Compound; Space group; Case; Functional; Remark; Result; measured
trigonal WTiN2; P3m1, no. 156; -; MS2; doubtful: it includes the strain energy of another functional's geometry; formation energy per atom -0.99 eV/atom; -
rhombohedral ordered LiCl0.5I0.5; R-3m, no. 166; -; HSE06@PBE; -; computed band gap E_g 4.27 eV; -
tetragonal InZn2AgS4; I-42m, no. 121; -; SevenNet-0 (machine-learned potential); -; bulk modulus K 60 GPa; -
TaNi2; I4/mmm; -; PET-MAD-S 1.6 (machine-learned potential); -; lowest zone-center optical phonon frequency (negative if imaginary) 176.7 cm^-1; -
rhombohedral NiRbSbO4; R-3, no. 148; -; PBE+U; -; magnetic moment per atom 0.00 μ_B/atom; -
rutile-type ZrO2; P42/mnm, no. 136; -; WC; -; computed direct gap E_g,dir 3.663 eV; ZrO2 (monoclinic, P21/c): smallest direct gap = 5.3 eV (electron energy loss spectroscopy)
tetragonal Pb2Mn2Ca; I4/mmm, no. 139; ferromagnetic; PBE; -; "lattice parameter a 4.516 Å; c-axis lattice parameter 12.49 Å; ρ 7.358 g cm⁻³; mean nearest-neighbour (NN) spacing 2.915 Å"; -
monoclinic Cd2ScKF8; Cm, no. 8; [010] axis strained uniaxially by -1.5%; PBE; -; computed band gap E_g 3.68 eV; -
tetragonal Ta3Zr2C2N3; I4mm, no. 107; -; PBE; -; formation energy per atom -1.03 eV/atom; -
SnGe2Te3; Cm; -; PBEsol; -; average volume per atom 28.9 A^3/atom; -
tetragonal Ga2AsN; P-4m2, no. 115; -; r²SCAN; -; "ρ 5.767 g cm⁻³; mean nearest-neighbour (NN) spacing 2.138 Å; lattice parameter a 3.604 Å; c-axis lattice parameter 5.063 Å; N-site bond length averaged over the 4 nearest neighbours 2.063 Å"; -
GeBi2SeTe3; Imm2; -; PBEsol; -; formation energy per atom -0.08 eV/atom; -
monoclinic AlGaS3; Cc, no. 9; under biaxial strain of -1.5% in the (001) plane; GLLB-SC; -; computed direct gap E_g,dir 4.082 eV; -
tetragonal ordered W0.5Mo0.5O3; P4/n, no. 85; under biaxial strain of +1% in the (001) plane; PBE; -; "strain energy E_s 0.591 meV atom⁻¹; mean in-plane stress σ_∥ (positive = tensile) 1.039 GPa"; -
Cu2GaAlO4; P-3m1; +3% biaxial strain in the (0001) plane; PBEsol+D3; -; lowest zone-center optical phonon frequency (negative if imaginary) 51.11 cm^-1; -
NiAs-type SnPt; P63/mmc, no. 194; -; CHGNet 0.3.0 (machine-learned potential); doubtful: it relaxed to a cell whose proportions differ from the given one's by over 8%; average volume per atom 20.7 A^3/atom; volume = 19.91 Å³/atom (diffraction)